DFT results

Y2NiZn, (110) slab, about 10 Å thick, with Sc for the outermost Y
functional: vdW-DF-cx
workfunction: 2.86 eV

Na2MnTiS4 (space group P2/m, #10)
functional: HSE06 hybrid DFT
maximum atom-resolved spin moment: 4.455 Bohr magnetons

RuNi2Cu2Al5 (space group Amm2, #38)
functional: HSE06 hybrid DFT
density of states N(E) averaged over approximately E_F ± 0.4 eV: 0.224 states/eV per atom

Au3Sb2 (space group P-3m1), (0001) surface, 8.2 Å film
functional: DFT (PBEsol)
surface energy: 1.07 J/m^2

RbSbO2 (space group C2/c), (001) surface, 9.3 Å film
functional: DFT (PBEsol)
electron affinity χ: 2.26 eV

Cs2SrCdAs2 (space group P-4m2, #115), neutral point defect Ar_i, 48-atom cell, from the pure elements
functional: DFT (PBEsol)
defect formation energy: 1.07 eV

LaMn4Al8 (space group I4/mmm, #139), neutral point defect La_i, 26-atom cell
functional: HSE06 hybrid DFT
remark: not the ground state
density of states N(E) averaged over approximately E_F ± 0.4 eV: 0.367 states/eV per atom
spin polarization around the Fermi energy: -25.24 %
cell spin magnetic moment: 24.91 Bohr magnetons
maximum atom-resolved spin moment: 3.587 Bohr magnetons

YAu3Ga2 (space group C2/m, #12), (100) face, 15.2 Å film
functional: r2SCAN meta-GGA
workfunction: 4.51 eV

In5GaTeSe5, neutral point defect Te_Se (site 2 of 5) in a sheet, 36-atom cell
functional: HSE12
electron affinity χ: 3.80 eV

CdAlBiTe (space group R3m, #160), point defect Se_Te, 1 in 7
functional: r2SCAN meta-GGA
computed maximum gap around the Fermi energy: 0.386 eV
computed energy separation between the highest filled and lowest empty states: 0.386 eV

NaLiSn2Br6 (space group R3, #146), neutral point defect Li_Sn (site 1 of 2), 30-atom cell
functional: DFT (PBEsol)
remark: doubtful: the moment doesn't fit the electron count, so bands are partly filled on this k-mesh
cell spin magnetic moment: 0.778 Bohr magnetons
maximum atom-resolved spin moment: 0.179 Bohr magnetons

ScZrCoSi2 (space group C2/m)
functional: DFT (PBEsol)
Debye temperature from elastic constants: 565.9 K

Co2Te2ClBr (space group Pmm2), sheet, 2 layers
functional: r2SCAN+rVV10
net magnetization: 0.04 μB per atom

CoPt2Cu (space group P4/mmm, #123), (110) face, 3.8 Å film
functional: HLE17
workfunction: 5.62 eV

LiSeAsS (space group Cm), (010) surface, 7.9 Å film
functional: HSE06 hybrid DFT
computed bandgap energy: 1.23 eV

CsCl-type VRu, point defect Zn_V, 1 in 16
functional: r2SCAN-L
remark: doubtful: it includes the strain energy of another functional's geometry
substitution energy: -0.85 eV

In9Sn2Bi (space group P4/mmm, #123), neutral point defect Sn_In (site 1 of 4), 24-atom cell
functional: HSE06 hybrid DFT
density of states N(E) averaged over approximately E_F ± 0.4 eV: 0.451 states/eV per atom

ZrW4Mo5 (space group P4/mmm, #123), (101) face, 12.4 Å film
functional: HISS
computed bandgap energy: 0.00 eV

Ca2Au2AsSb (space group P3m1), (11-20) surface, 4.5 Å film
functional: HSE06 hybrid DFT
ionization energy: 3.97 eV

L12 TiRh3, point defect Pb_Ti, 1 in 8
functional: HSE12s
density of states N(E) averaged over approximately E_F ± 0.4 eV: 0.549 states/eV per atom

hcp Cu (space group P63/mmc, #194)
functional: r2SCAN meta-GGA
a-axis lattice constant: 2.534 angstrom
unit-cell edge length c: 4.135 angstrom
density: 9.179 g/cm3
avg. NN distance r_NN: 2.533 angstrom
average bond length from Cu to its 12 closest atoms: 2.533 angstrom
experiment: Cu (Fm-3m): density 8.93 g/cm³ (wire)

α-PbO2-type GeO2 (space group Pbcn)
functional: r2SCAN+D3(BJ)-ATM
computed maximum gap around the Fermi energy: 2.882 eV
computed energy separation between the highest filled and lowest empty states: 2.882 eV
experiment: GeO2 (rutile, P42/mnm): band gap 4.68 eV (10 K, optical absorption)

Fe14ZnGe (space group Cmmm, #65)
functional: PBEsol+DMFT
largest screened d-shell local moment in the paramagnetic phase: 2.183 Bohr magnetons
largest instantaneous d-shell magnetic moment: 2.533 Bohr magnetons

Ti8ZnSb2 (space group C2/m, #12)
functional: PET-MAD-S 1.6 (machine-learned potential)
lowest ω_opt(Γ) (< 0 if imaginary): 75.83 cm⁻¹

NiPdGe (space group P-62m, #189)
functional: DFT (PBEsol)
atomic volume: 13.2 Å³ per atom

Cu11Sb3 (space group Pm), Pd substituting for Cu (site 6 of 6), 1 in 22
functional: r2SCAN meta-GGA
a-axis lattice constant: 4.813 angstrom
unit-cell parameter b: 4.288 angstrom
unit-cell edge length c: 9.876 angstrom
average distance from the dopant site to its 12 nearest neighbors: 2.719 angstrom
lattice volume change on a per-atom basis: 0.761 %

Pt3NiAl5 (space group P3m1, #156), (11-20) face, 6.2 Å film
functional: HSE06 hybrid DFT
workfunction: 4.54 eV

RbLiSe (space group P4/nmm), (100) surface, 6.8 Å film
functional: vdW-DF-C09
electron affinity χ: 1.89 eV

Al7P2AsSb4 (space group R3m, #160), point defect Si_Sb (site 1 of 4), 1 in 16
functional: N12
remark: doubtful: the moment doesn't fit the electron count, so bands are partly filled on this k-mesh
cell spin magnetic moment: 0.518 Bohr magnetons
maximum atom-resolved spin moment: 0.026 Bohr magnetons

Pt4Cu5Al (space group P-1, #2), (001) face, 11.5 Å film
functional: EAM (force field)
surface energy: 2.77 J/m^2

Sc2Ni3Ge (space group P63/mmc, #194)
functional: TM
remark: doubtful: it includes the strain energy of another functional's geometry
ΔH_f: -0.69 eV atom⁻¹

Bi2OS2 (space group Cmc21, #36)
functional: AM05
remark: doubtful: it includes the strain energy of another functional's geometry
ΔH_f: -0.60 eV atom⁻¹